orthorhombic GeS (Pnma), -2.4% biaxial strain in the (100) plane | HSE06@PBE | computed direct gap E_g,dir 1.303 eV; vs measured: unstrained GeS (Pnma): smallest direct gap 1.59 eV (single crystal, 295 K, photoreflectance)